{"compound": "PtPdGeSi", "space_group": "Pmn21, orthorhombic", "system": "on the lattice of PtNiGeSi", "method": "PBEsol", "electrical resistivity at 300 K [μΩ·cm]": 14}
{"compound": "YAgSe2", "space_group": "C2/m", "method": "PBEsol", "K0 [GPa]": 47}
{"compound": "ZnCdI4", "space_group": "P2221, orthorhombic", "method": "OFR2", "conduction-band effective mass [m_0]": 0.39}
{"compound": "Mg2Zn3Se5", "space_group": "I4/mmm, tetragonal", "method": "PBEsol", "remark": "without LO-TO splitting", "highest Γ-point phonon frequency [cm^-1]": 233}
{"compound": "Sn2SiC", "space_group": "P3m1, trigonal", "system": "-1% uniaxial strain along [0001]", "method": "r2SCAN", "cell volume per atom [Å3/atom]": 21}
{"compound": "La2O", "space_group": "P63mc, hexagonal", "method": "PBEsol", "remark": "without LO-TO splitting", "highest Γ-point phonon frequency [cm^-1]": 263}
{"compound": "LiHTe", "space_group": "P21/m, monoclinic", "method": "r2SCAN50+SOC", "remark": "doubtful: it relaxed to a cell whose proportions differ from the given one's by over 8%", "cell volume per atom [Å3/atom]": 21}
{"compound": "RbPbIrH6", "space_group": "P3m1, trigonal", "method": "PBEsol", "Debye characteristic temperature from elastic data [K]": 170.4}
{"compound": "Mo3Ir", "space_group": "Pm-3n, cubic", "system": "-2% uniaxial strain along [111]", "method": "PBEsol+DMFT", "max. long-lived d moment (PM state) [μB]": 0.142, "largest instantaneous d-shell magnetic moment [μB]": 1.768, "quasiparticle mass enhancement 1/Z": 1.112}
{"compound": "cinnabar (HgS)", "system": "+1.6% biaxial strain in the (11-20) plane", "method": "SCAN0", "calculated electronic band gap [eV]": 3.2, "experiment": "unstrained HgS (P3221): band gap 2.0 eV"}
{"compound": "KRb3Zn2Se4", "space_group": "Cm, monoclinic", "method": "HSE06", "maximum zone-centre phonon frequency ω_max of the modelled cell [cm^-1]": 216.7, "mixing energy relative to K2ZnSe2 and Rb2ZnSe2 in the Ibam structure [meV per atom]": 2.453}
{"compound": "RbAlBr3Cl3", "space_group": "P1, triclinic", "method": "MACE-MPA-0 (machine-learned potential)", "enthalpy of formation [eV atom⁻¹]": -1.4}
{"compound": "Ba2Al3InSe4Te4", "space_group": "Pm", "method": "HSE06", "calculated electronic band gap [eV]": 2.6}
{"compound": "In2Al3As3P2", "space_group": "R3m, rhombohedral", "system": "-1% biaxial strain in the (0001) plane", "method": "HSE06", "calculated Eg (direct) [eV]": 2.232}
{"compound": "In2Ga3As4P", "space_group": "I-4m2, tetragonal", "method": "LAK", "remark": "doubtful: it includes the strain energy of another functional's geometry", "enthalpy of formation [eV atom⁻¹]": -0.5}
{"compound": "PtCuPS2", "space_group": "Cmc21, orthorhombic", "method": "LDA", "cell volume per atom [Å3/atom]": 16}